Calculated properties

| compound | space group | case | functional | remark | result | expt. |
|---|---|---|---|---|---|---|
| fluorite-type PtGa2 | - | - | DFT (LDA) | without LO-TO splitting | highest phonon wavenumber at q = 0 (without LO–TO splitting) 174 cm-1 | - |
| tetragonal Na2TaNbO6 | P4/mmm | - | MACE-MPA-0+D3(BJ) (machine-learned potential) | - | lowest q = 0 optical phonon frequency ν_opt (minus sign if imaginary) -134.6 cm-1 | - |
| CaMnS3 | P63mc | - | DFT-PBE | - | formation energy per atom -1.0 eV atom⁻¹ | - |
| tetragonal Sb2OSe2 | P4/nmm | - | DFT (LDA) | - | atomic volume 21 Å³/atom | - |
| cubic MgGe2TeO6 | Fm-3m | - | DFT-PBE | - | formation energy per atom -1.1 eV atom⁻¹ | - |
| rhombohedral BaCaF4 | R-3m | +2% biaxial strain in the (0001) plane | DFT-PBE | - | lattice constant a 4.295 Å; lattice parameter c 39.97 Å; ρ 3.953 g/cm3; mean nearest-neighbour (NN) spacing 2.457 Å; shortest F–X distance (X in the first shell) 2.263 Å; d_max from F to its first coordination shell 3.170 Å | - |
| orthorhombic BaSrTi2O6 | Amm2 | -1% biaxial strain in the (010) plane | rev-vdW-DF2 | - | CBM effective mass 0.60 m0 | - |
| rhombohedral TaNbFe4In2 | R-3m | -1.2% biaxial strain in the (0001) plane | PBE+SOC | doubtful | near-Fermi-level density of states (DOS, window half-width ≈ 0.2 eV) 0.193 states/eV per atom | - |
| Sn5GePb4 | Imm2 | - | DFT (LDA) | - | near-Fermi-level density of states (DOS, window half-width ≈ 0.2 eV) 0.157 states/eV per atom | - |
| rhombohedral BaAl2HfO6 | R32 | at 3 GPa | DFT-PBE | - | atomic volume 11 Å³/atom | - |
| Hf3Te4 | R-3m | +1.5% biaxial strain in the (0001) plane | PBE+D3(BJ) | - | near-Fermi-level density of states (DOS, window half-width ≈ 0.2 eV) 0.769 states/eV per atom; mean biaxial stress (tension positive) 1.434 GPa | - |
| tetragonal La2ScAlO6 | P4/mmm | - | DFT-PBE | doubtful | harmonic average of the effective mass of holes over crystal directions 1.029 m0 | - |
| cubic K2Cd3Te4 | P-43m | at 1 GPa | DFT-PBE | - | calculated electronic band gap 0.9 eV | K2Cd3Te4 (phase not stated) at ambient pressure: band gap = 2.26 eV |
| cubic RbAlO2 | Fd-3m | +1.5% biaxial strain in the (110) plane | HSE06@PBE | - | calculated E_g (direct) 4.816 eV | - |
| trigonal In2GaSe2S2 | P3m1 | - | r²SCAN+D3(BJ) | - | calculated electronic band gap 0.0 eV | - |
| AgInTe2 | P4/mmm | - | DFT-PBEsol | - | longitudinal acoustic velocity (polycrystalline average) 3.555 km s⁻¹; transverse sound velocity v_t of the polycrystalline aggregate 1.847 km s⁻¹; Debye characteristic temperature from elastic data 207.3 K | AgInTe2 (I-42d): longitudinal speed of sound = 3.125 km/s (polycrystal, 295 K, ultrasonic pulse-echo), transverse speed of sound = 1.5 km/s (at room temperature, by ultrasonic pulse-echo, on a polycrystal), Debye temperature = 155.9 K (extrapolated to 0 K) |
| orthorhombic Na2SiO3 | Cmc2_1 | -2.4% biaxial strain in the (010) plane | PBEsol+D3 | - | calculated E_g (direct) 4.432 eV | - |
| Y4Sc3InN8 | P2/m | - | HSEsol | - | calculated E_g (direct) 1.329 eV | - |
| tetragonal Li2PbPAs | P4mm | - | DFT-PBEsol | - | lattice constant a 3.843 Å; lattice parameter c 7.098 Å; ρ 5.179 g/cm3; mean nearest-neighbour (NN) spacing 2.600 Å | - |
| rhombohedral TiIn | R-3m | - | DFT-PBE | - | formation energy per atom 0.0 eV atom⁻¹ | - |
| orthorhombic Sn2Si5Ge7 | Imm2 | Imm2 order with 29% unlike pairs | DFT-PBEsol | - | lowest q = 0 optical phonon frequency ν_opt (minus sign if imaginary) 42.95 cm-1 | - |
| Hf2TiSiO8 | I-4m2 | +1% biaxial strain in the (001) plane | DFT (LDA) | - | lattice constant a 6.684 Å; lattice parameter c 6.071 Å; ρ 6.869 g/cm3; mean nearest-neighbour (NN) spacing 1.777 Å; shortest Ti–X distance (X in the first shell) 1.778 Å; d_max from Ti to its first coordination shell 1.778 Å | - |
| LiH2OI | Cmcm | - | DFT-PBEsol | - | ρ 3.419 g/cm3; mean nearest-neighbour (NN) spacing 1.515 Å; lattice constant a 8.662 Å; cell length b 8.325 Å; lattice parameter c 8.182 Å; avg. NN distance at the I site (2 neighbors) 2.540 Å | LiH2OI (phase not stated): density = 3.13 g/cm³ |
| trigonal Zn6S2Se3Te | P3m1 | - | PBE0+D3(BJ) | - | calculated E_g (direct) 2.134 eV | - |
| hexagonal LiNa2CuSe2 | P-6m2 | -0.5% biaxial strain in the (0001) plane | PW91 | - | atomic volume 21 Å³/atom | - |
| rhombohedral Mo2N | R-3m | - | DFT-PBE | - | near-Fermi-level density of states (DOS, window half-width ≈ 0.2 eV) 0.585 states/eV per atom; average Fermi velocity 3.969 10⁵ m/s | - |
| orthorhombic MgCdSn2O4 | Amm2 | - | MACE-MPA-0 (machine-learned potential) | doubtful: it relaxed to a cell whose proportions differ from the given one's by over 8% | formation energy per atom -1.5 eV atom⁻¹ | - |
| tetragonal HfZrO4 | P-4m2 | at 12 GPa | MS2 | without LO-TO splitting | highest phonon wavenumber at q = 0 (without LO–TO splitting) 705 cm-1 | - |
| ZrSe2 | P-3m1 | - | vdW-DF2 | - | calculated E_g (direct) 1.061 eV | smallest direct gap = 1.61 eV |
| wurtzite AlSb | - | +1.2% biaxial strain in the (0001) plane | DFT-PBE | doubtful | static dielectric constant ε_0 13 | unstrained AlSb (F-43m): static permittivity = 12.04 |
| trigonal GaAlAs2 | P3m1 | - | DFT-PBEsol | - | Debye characteristic temperature from elastic data 348.6 K | - |
| monoclinic K2TaNbO6 | Pm | - | PBE0@PBE | - | calculated E_g (direct) 4.716 eV | - |